DFT results

NbCoPtSi₂ in I4̄m2 by hybrid DFT (HSE06) => computed band gap 0.00 eV
BaSrAg₂SbAs in C2/m by HISS => computed band gap 0.77 eV
Re4S4Te3Se in R3m, +0.5% biaxial strain in the (0001) plane by rSCAN (remark: doubtful: the gap is so narrow that the bands may be crossed or inverted) => computed band gap 0.09 eV
Pb₃O₄ in Pbam, uniaxially strained by +4.5% along [010] by WC => computed band gap 0.97 eV; vs experiment: unstrained Pb3O4 (red lead, P42/mbc): band gap = 2.14 eV
V₂PdCu in P4/mmm by r2SCAN+SOC => computed band gap 0.00 eV
K3OI in Pm-3m by HISS+SOC => computed band gap 2.92 eV
In3Al2As5 in R3m, +1.5% uniaxial strain along [0001] by GW (G₀W₀@r2SCAN) => computed band gap 0.96 eV
ZnInAsSe in R3m by N12-SX => computed band gap 1.05 eV
LiRuBr₆ in R3̄ by DFT (PBEsol) (remark: not the ground state) => computed band gap 0.00 eV
Cu₂Al₂Te₂SeS in P1 by r2SCAN+D3(BJ)-ATM => computed band gap 1.72 eV
Al₂BP₂As in I4̄m2, -0.8% biaxial strain parallel to (001) by hybrid DFT (HSE06) => computed band gap 1.49 eV
MgZn₃O₄ in I4/mmm by PBEsol+D3(BJ) => computed band gap 1.26 eV; vs experiment: MgZn3O4 (alloy, P63mc): band gap = 3.83 eV (film, optical absorption)
tetragonal SrMoO₄, +1.5% biaxial strain parallel to (001) by sX-LDA => computed band gap 5.03 eV
Hf₂TiN₂ in R3̄m, +3.38% shear, axes [0001] and [11̄00] by r2SCAN+SOC => computed band gap 0.00 eV
SnGe₄ in Imma, +2.4% biaxial strain parallel to (100) by DFT (r2SCAN) => computed band gap 0.00 eV
Sc₂PtPd in P4/mmm by hybrid DFT (HSE06) => computed band gap 0.00 eV
phase III KNO₃, +1% biaxial strain parallel to (101̄0) by DFT (r2SCAN) => computed band gap 3.52 eV
GeSiO₄ in Cmmm, at 9 GPa by B1WC => computed band gap 5.36 eV
ReIr₅ in Cmmm, +1.5% biaxial strain parallel to (001) by DFT (r2SCAN) => computed band gap 0.00 eV
D1a Ni₄W by hybrid DFT (HSE06) => computed band gap 0.00 eV
NaHCl₂ in Pnnm by optB88-vdW => computed band gap 5.54 eV
Cu₂O₃ in Fdd2 by hybrid DFT (HSE06) => computed band gap 1.43 eV
HgZnSSe in R3m by optPBE-vdW => computed band gap 0.00 eV
YHOSe in P2₁/m by evGW@r2SCAN => computed band gap 4.22 eV